Simulation summary

Task: estimate the PBEsol result for ordered Ge0.5Si0.5O2 (001) (space group P21, monoclinic) (d_slab = 14.1 Å).
Answer: computed E_gap 2.86 eV

Q: What does HSE06@PBE give for Mg1 O1 (110) (space group Fm-3m, cubic) (d_slab = 11.9 Å)?
A: The computed E_gap is 3.72 eV.
Measurements on bulk Mg1 O1 (NaCl type, Fm-3m) find a band gap of 8.0 eV.

Task: estimate the HSE06 result for Ga1 In1 Mg1 O4 (11-20) (space group R3m, rhombohedral) (d_slab = 8.4 Å).
Answer: computed E_gap 3.35 eV

Q: What does r2SCAN give for Al2 Ga1 Si1 Sr1 (11-20) (space group P-3m1, trigonal) (d_slab = 4.2 Å)?
A: The computed E_gap is 0.00 eV.

Task: estimate the PBE0@PBE result for C1 N4 Si2 (100) (space group Aea2, orthorhombic) (d_slab = 11.1 Å).
Answer: computed E_gap 5.87 eV

Task: estimate the rev-vdW-DF2 result for Cd1 S1 Se1 Sn1 (space group R3m, rhombohedral).
Answer: computed E_gap 0.57 eV

Q: What does HSE06@PBE give for 3C-SiC (110) (space group F-43m, cubic) (d_slab = 7.8 Å, hydrogen termination)?
A: The computed E_gap is 3.04 eV.
As measured, bulk SiC (cubic, F-43m) has a band gap of 2.39 eV (300 K).

Task: estimate the PBE result for rock-salt BaS (space group Fm-3m).
Answer: computed E_gap 2.18 eV
In experiments on BaS (Fm-3m), the band gap is 3.8 eV (rock salt, indirect).

Task: estimate the HSE06 result for ordered HgSe0.5Te0.5 (11-20) (space group P3m1, trigonal) (d_slab = 9.1 Å).
Answer: computed E_gap 1.33 eV

Q: What does HSE06@PBE give for Ba1 Hf1 O6 Pb1 Sn1 (space group I-4, tetragonal)?
A: The computed E_gap is 4.67 eV.

Task: estimate the MS2 result for ordered K0.75Na0.25H (space group Pm-3m, cubic).
Answer: computed E_gap 2.65 eV

Q: What does PBEsol give for Hf2 K1 La1 O6 (100) (space group I-42m, tetragonal) (d_slab = 5.7 Å)?
A: The computed E_gap is 3.73 eV.

Task: estimate the HSE06@PBE result for B1 NaBr.
Answer: computed E_gap 5.17 eV
In experiments on it, the band gap is 7.5 eV (NaCl structure, approximate value).

Q: What does r2SCAN give for Bi1 Li1 Mg1 (110) (space group F-43m, cubic) (d_slab = 4.6 Å) (remark: doubtful: the cells may differ in a second way, such as a distortion that only some of them made, so their differences needn't come from the stated change)?
A: The computed E_gap is 1.48 eV.
As measured, bulk Bi1 Li1 Mg1 (antifluorite type, F-43m) has a band gap of 0.4 eV.

Q: What does r2SCAN give for Pb2WO5 (space group C2/m)?
A: The computed E_gap is 3.25 eV.
In the lab, Pb2WO5 (C2/m) shows an optical gap of 3.9 eV (at an unstated temperature, by ultraviolet and visible reflectance, on a powder).

Task: estimate the HSE06@PBE result for Al2 B1 In3 N6 (space group P31m, trigonal).
Answer: computed E_gap 1.84 eV

Task: estimate the PBEsol result for Al1 B2 In1 P4 (space group Amm2, orthorhombic).
Answer: computed E_gap 0.30 eV

Task: estimate the RPBE+D3 result for ordered InSb0.75As0.25 (space group P-43m, cubic).
Answer: computed E_gap 0.00 eV

Q: What does PBE give for N2 Si1 Zn1 (11-20) (space group R-3m, rhombohedral) (d_slab = 8.5 Å)?
A: The computed E_gap is 1.31 eV.

Q: What does HSE06@PBE give for Ca2 O4 Sn1 (100) (space group Pbam, orthorhombic) (d_slab = 8.6 Å)?
A: The computed E_gap is 3.23 eV.
As measured, bulk Ca2 O4 Sn1 (Pbam) has a band gap of 5.05 eV.

Q: What does PBE give for Ag1 As2 Cu1 Mg2 (001) (space group P-4m2, tetragonal) (d_slab = 6.6 Å)?
A: The computed E_gap is 0.00 eV.

Q: What does HSE06 give for ordered Sn0.5Ge0.5Te (110) (space group P4/mmm, tetragonal) (d_slab = 15.3 Å) (remark: doubtful: the step to a band edge, which was taken from another method's bands, may not hold here)?
A: The computed E_gap is 0.28 eV.

Q: What does HSE06 give for Ge1 O4 Zr1 (100) (space group I-4m2, tetragonal) (d_slab = 3.8 Å)?
A: The computed E_gap is 4.97 eV.

Task: estimate the GW (G0W0@PBE) result for Ge1 O8 Ti3 (space group C2/m, monoclinic).
Answer: computed E_gap 2.78 eV

Q: What does HSE03 give for As3 Ga1 In2 (100) (space group I-4m2, tetragonal) (d_slab = 6.3 Å)?
A: The computed E_gap is 0.64 eV.

Q: What does HSE06@PBE give for SrGaSiH (space group P3m1)?
A: The computed E_gap is 0.99 eV.

Task: estimate the vdW-DF-cx result for hexagonal Y2O2S (11-20) (space group P-3m1, trigonal) (d_slab = 3.8 Å).
Answer: computed E_gap 2.75 eV
Experimentally, bulk Y2O2S (P-3m1) has a band gap of 4.6 eV.

Task: estimate the r2SCAN result for O4 Si1 Ti1 (100) (space group Pmn21, orthorhombic) (d_slab = 8.5 Å).
Answer: computed E_gap 2.55 eV

Q: What does PBEsol give for a (10-10)-oriented slab of Ge1 Te1 (about 7 Å thick, with sulfur in place of the outermost tellurium)?
A: The computed E_gap is 0.00 eV.

Q: What does HSE06 give for a (0001)-oriented slab of Sb (about 15 Å thick, with bismuth in place of the outermost antimony) (remark: doubtful: the step to a band edge, which was taken from another method's bands, may not hold here)?
A: The computed E_gap is 0.00 eV.

Q: What does PBE give for Cd2Zn2S3Te (space group Pm)?
A: The computed E_gap is 0.59 eV.

Task: estimate the LDA result for the (001) surface of NaHg (space group Cmcm) (5.4 Å film).
Answer: computed E_gap 0.00 eV